DFT results

r2SCAN gives tetragonal MnNi<sub>4</sub> (I4/m) a G of 90.3 GPa, a Young's modulus (Y) of 234 GPa, a Poisson ratio of 0.29, a mass per unit volume of 8.66 g cm⁻³, a bulk modulus −V(∂P/∂V) of 188 GPa and a universal anisotropy index (5G_V/G<sub>R</sub> + K<sub>V</sub>/K<sub>R</sub> − 6) of 1.1. When MnNi4 (alloy, Fm-3m) is measured, the Young's modulus is 191 GPa (nanoindentation).